Simulation summary

| Crystal | Space group | Case | measured | Functional | Calculated direct band gap [eV] |
|---|---|---|---|---|---|
| trigonal ordered In₀.₅Ga₀.₂₅Al₀.₂₅N | #156 | - | - | HSE06@PBE | 1.384 |
| triclinic ordered MgSn₀.₂₅Ge₀.₂₅Si₀.₅N₂ | #1 | uniaxial strain ε = +1.5% along [100] | - | PBEsol | 2.773 |
| orthorhombic ordered Mg₀.₅Zn₀.₅F₂ | #65 | - | - | GW (G0W0@PBE) | 8.850 |
| trigonal ordered W₀.₅Mo₀.₅S₁.₅Se₀.₅ | #156 | - | - | HSE06@PBE | 1.388 |
| CaZrO3 | Cm | - | - | HSE06@PBE | 5.004 |
| AlN | - | -0.5% isotropic strain within the (101̄0) plane | unstrained AlN (P63mc): band gap 6.1 eV | GW (G0W0@PBE) | 5.682 |
| AgO | P21/c | +1.6% biaxial strain in the (001) plane | - | PBE | 0.353 |
| tetragonal ordered Hf₀.₂₅Zr₀.₇₅O₂ | #115 | uniaxial strain ε = -3% along [110] | - | GW (G0W0@PBE) | 5.656 |
| B1 InN | - | lattice parameters set to ZrN values | unstrained InN (P63mc): band gap 0.7 eV (300 K, direct) | PBE | 1.313 |
| Sr4Al2TaNbO12 | I4/mmm | - | - | r2SCAN+rVV10 | 1.099 |
| Se | P21/c | - | optical gap 2.25 eV (optical absorption edge) | rev-vdW-DF2 | 1.010 |
| trigonal Ga₂AlP₃ | #156 | +2.4% uniaxial deformation along [11̄00], cell otherwise fixed | - | HSE06@PBE | 2.520 |
| monoclinic In₄Ga₂P₃As₃ | #8 | -2.25% uniaxial deformation along [001], cell otherwise fixed | - | HSE06@PBE | 1.054 |
| cubic K₂SeBr₆ | #225 | under 1 GPa pressure | - | HSE06@PBE | 2.930 |
| rhombohedral ordered Sn₀.₅Si₀.₅C | #160 | lattice parameters set to PbSiC₂ values | - | GW (G0W0@PBE) | 2.531 |
| rhombohedral Li₈PtO₆ | #148 | under 2.5 GPa pressure | - | HSE06@PBE | 4.038 |
| monoclinic ordered PbS₀.₃₇₅Se₀.₆₂₅ | #6 | -1.6% isotropic strain within the (001) plane | - | HSE06 | 0.702 |
| monoclinic ordered Sn₀.₁₂₅Ge₀.₈₇₅Se | #8 | +1.6% isotropic strain within the (001) plane | - | GLLB-SC | 1.829 |
| spinel CdIn₂O₄ | - | - | - | r2SCAN | 1.448 |
| α-GeSe | - | -1.6% isotropic strain within the (100) plane | unstrained GeSe (orthorhombic layered, Pnma): smallest direct gap 1.21 eV (300 K, photoreflectance) | HSE06@PBE | 1.151 |
| rhombohedral Al₇As₄Sb₃ | #160 | +1% isotropic strain within the (0001) plane | - | PBE | 0.461 |
| tetragonal Ba₂AlTaO₆ | #123 | -2% isotropic strain within the (001) plane | - | HSE06@PBE | 3.282 |
| cubic KNaO | #216 | under 10 GPa pressure | - | HSE06@PBE | 4.329 |
| orthorhombic YScInN₃ | #65 | - | - | HSE06 | 1.655 |
| LiCl | Pm-3m | - | LiCl (Fm-3m): band gap 9.4 eV | GW (G0W0@LDA) | 7.595 |
| orthorhombic MgCdZnO₃ | #44 | - | - | GW (G0W0@PBE) | 1.703 |
| monoclinic Ba₂LaTaO₆ | #12 | - | - | RPBE | 3.826 |
| trigonal GaAl₂As₃ | #156 | - | - | HSE06@PBE | 1.898 |
| K5CuSb2 | R-3m | - | - | PBEsol0 | 2.303 |
| gamma-Si₃N₄ | #227 | - | band gap 4.8 eV (c (cubic)) | PBEsol | 3.348 |
| SrCaGaTaO6 | I-4 | +1.2% biaxial strain in the (001) plane | - | PBE0@PBE | 6.794 |
| orthorhombic MgSn₂O₅ | #63 | uniaxial strain ε = +2% along [010] | - | PBE0@PBE | 4.302 |